DFT results

Calculations on tetragonal cobalt thiogallate (I-4) with HSE06 yield a calculated band gap E_g of 3.05 eV.
Calculations on NaW2O6 (Fm-3m) with r2SCAN yield a calculated band gap E_g of 0.00 eV.
Calculations on cubic Sr6SnO8 (Fm-3m) with DD-r2SCANH with spin-orbit coupling yield a calculated band gap E_g of 5.36 eV.
With r2SCANh, we obtain for tetragonal TlAg16Ga7Al8S32 (I-4) a calculated band gap E_g of 2.40 eV.
When Na3Sb (P63/mmc) is measured, the band gap is 1.1 eV (α). Calculations on hexagonal sodium antimonide (P6_3/mmc) with r2SCANh yield a calculated band gap E_g of 1.34 eV.
With r2SCAN+rVV10, we obtain for RbCd2Cl5 (Cmcm) a calculated band gap E_g of 4.14 eV.
Calculations on HgZn2S3 (Cc) with DD-r2SCANH with spin-orbit coupling yield a calculated band gap E_g of 2.45 eV.
Experimentally, CoP3 (Im-3) has a band gap of 0.43 eV (skutterudite, 298 K). With HSE06, we obtain for cobalt triphosphide skutterudite a calculated band gap E_g of 0.19 eV.
Measurements on AgAlS2 (I-42d) find a band gap of 3.13 eV (single crystal, room-temperature gap). Calculations on chalcopyrite silver aluminium sulfide with DD-r2SCANH with spin-orbit coupling yield a calculated band gap E_g of 3.80 eV.
With HSE06, we obtain for Cd6SiTe8 (F-43m) a calculated band gap E_g of 0.86 eV.
Calculations on tetragonal Ca4Ga2N (I4_1/amd) with HSE06 yield a calculated band gap E_g of 0.00 eV.
With HSEsol, we obtain for triclinic CaCd15Zn8Se16S8 (P1) a calculated band gap E_g of 2.03 eV.
Calculations on triclinic Hf3ZrO8 (P1) with evGW0 yield a calculated band gap E_g of 6.44 eV.
Calculations on triclinic Sr24Hf6O35Te (P1) with r2SCAN yield a calculated band gap E_g of 3.34 eV.
With HSE06, we obtain for La2SiO4(CN2) (P21/c) a calculated band gap E_g of 5.52 eV.
Calculations on triclinic Ag2CuAsO4 (P1) with HSE06 yield a calculated band gap E_g of 1.10 eV.
With r2SCAN+rVV10, we obtain for BaGe4O9 (P321) a calculated band gap E_g of 4.06 eV.
Calculations on tetragonal Pd2Au (I4/mmm) with r2SCAN yield a calculated band gap E_g of 0.00 eV.
With HSE06, we obtain for orthorhombic RbGe3As3 (Pnma) a calculated band gap E_g of 1.48 eV.
Calculations on BeZn15Ge16P32 (I-4) with HSE06 yield a calculated band gap E_g of 1.90 eV.
In experiments on CuAlS2 (I-42d), the band gap is 3.5 eV (chalcopyrite, direct). With HSE06, we obtain for chalcopyrite CuAlS2 (I-42d) a calculated band gap E_g of 3.16 eV.
With r2SCANh, we obtain for monoclinic SnGeO4 (P2_1/c) a calculated band gap E_g of 2.99 eV.
Experiment gives Rh2O3 (R-3c) a band gap of 1.4 eV (I). With an optimally tuned hybrid with spin-orbit coupling, we obtain for α-rhodium(III) oxide a calculated band gap E_g of 1.50 eV.
With HSE06, we obtain for orthorhombic CaBiTaO5 (Pbca) a calculated band gap E_g of 4.37 eV.
Calculations on triclinic Bi16Ti15VO56 (P-1) with HSE06 yield a calculated band gap E_g of 2.82 eV.
Calculations on triclinic Y15VSe16S16 (P1) with HSE06 yield a calculated band gap E_g of 2.05 eV.
Calculations on SrGeO2(OH)2 (Cc) with HSE06 yield a calculated band gap E_g of 5.79 eV.
With r2SCAN0, we obtain for monoclinic Sc8MoSi7O28 (Cm) a calculated band gap E_g of 4.16 eV.
Calculations on monoclinic Ba3OSe2 (C2/c) with an optimally tuned hybrid with spin-orbit coupling yield a calculated band gap E_g of 4.38 eV.
Calculations on rhombohedral calcium zirconate (R-3) with HSE06 yield a calculated band gap E_g of 6.53 eV.
With DD-r2SCANH with spin-orbit coupling, we obtain for orthorhombic InGaAl2O6 (Pna2_1) a calculated band gap E_g of 6.15 eV.
When SiO2 (phase not stated) is measured, the band gap is 9.2 eV. With evGW0, we obtain for keatite (silica) a calculated band gap E_g of 9.95 eV.